- MgHfO3 in R3m: DFT-PBE (remark: doubtful) formation energy per atom -2.89 eV atom⁻¹
- Ca$_{3}$HoMn$_{4}$O$_{12}$ in Pm, #6: PBE+U formation energy per atom -2.66 eV atom⁻¹
- MgZn$_{2}$Se$_{3}$ in Pmm2, #25: DFT-PBE formation energy per atom -0.88 eV atom⁻¹
- Li$_{16}$Nb$_{2}$N$_{8}$O in R$\bar{3}$, #148: TPSS (remark: doubtful: it includes the strain energy of another functional's geometry) formation energy per atom -0.89 eV atom⁻¹
- Nb2BO in R-3m: DFT-PBE formation energy per atom -1.17 eV atom⁻¹
- PbSiCTe in R3m, #160: MACE-MPA-0 (machine-learned potential) (remark: doubtful: it includes the strain energy of another functional's geometry) formation energy per atom 0.51 eV atom⁻¹
- In$_{2}$CO in R$\bar{3}$m, #166: MACE-MPA-0 (machine-learned potential) formation energy per atom 0.03 eV atom⁻¹
- Pb$_{2}$HfTiO$_{6}$ in P4mm, #99, started as Cm: DFT-r2SCAN (remark: doubtful: it includes the strain energy of another functional's geometry) formation energy per atom -2.71 eV atom⁻¹
- MnCo2Ge in Fm-3m: LAK (remark: doubtful: it includes the strain energy of another functional's geometry) formation energy per atom -0.19 eV atom⁻¹; vs experimental value: formation enthalpy = -126.4 kJ/mol (powder, 298 K, high-temperature direct synthesis calorimetry)
- GaIn$_{2}$BSb$_{4}$ in Pm, #6: DFT-PBE formation energy per atom 0.17 eV atom⁻¹
- RbCsPtI$_{6}$ in F$\bar{4}$3m, #216: PET-OMat-S (machine-learned potential) formation energy per atom -0.95 eV atom⁻¹
- Ta$_{3}$Nb$_{3}$CN$_{5}$ in Cm, #8: DFT-PBE (remark: doubtful: it includes the strain energy of another functional's geometry) formation energy per atom -1.19 eV atom⁻¹
- LiPd$_{2}$Sb in Fm$\bar{3}$m, #225: rev-vdW-DF2 formation energy per atom -0.49 eV atom⁻¹
- CaMg$_{14}$Nb in P$\bar{6}$m2, #187: rev-vdW-DF2 (remark: doubtful: it includes the strain energy of another functional's geometry) formation energy per atom 0.09 eV atom⁻¹
- InGaN$_{2}$ in P4/mmm, #123: DFT-PBEsol formation energy per atom 0.12 eV atom⁻¹
- GeTiO$_{4}$ in Cmmm, #65: DFT-PBEsol formation energy per atom -2.46 eV atom⁻¹
- ZrW$_{2}$TiSi$_{4}$ in Pmm2, #25: DFT-PBE (remark: doubtful: it includes the strain energy of another functional's geometry) formation energy per atom -0.23 eV atom⁻¹
- PbHg$_{4}$Se$_{5}$ in Imm2, #44: DFT (LDA) formation energy per atom -0.18 eV atom⁻¹
- ScAlO$_{3}$ in P6$_{3}$/mmc, #194: DFT-PBEsol formation energy per atom -3.38 eV atom⁻¹
- AuScF$_{4}$ in R$\bar{3}$m, #166: SevenNet-0 (machine-learned potential) formation energy per atom -2.58 eV atom⁻¹
- W$_{3}$CP$_{2}$ in R32, #155: DFT-PBEsol formation energy per atom -0.22 eV atom⁻¹
- In$_{5}$PS$_{4}$Cl$_{2}$ in Amm2, #38: DFT-r2SCAN formation energy per atom -0.55 eV atom⁻¹
- AlBNP in P3m1, #156: optB88-vdW (remark: doubtful: it includes the strain energy of another functional's geometry) formation energy per atom -0.42 eV atom⁻¹
- BaCd$_{2}$P$_{2}$ in P$\bar{3}$m1, #164: DFT-r2SCAN (remark: doubtful: it includes the strain energy of another functional's geometry) formation energy per atom -0.74 eV atom⁻¹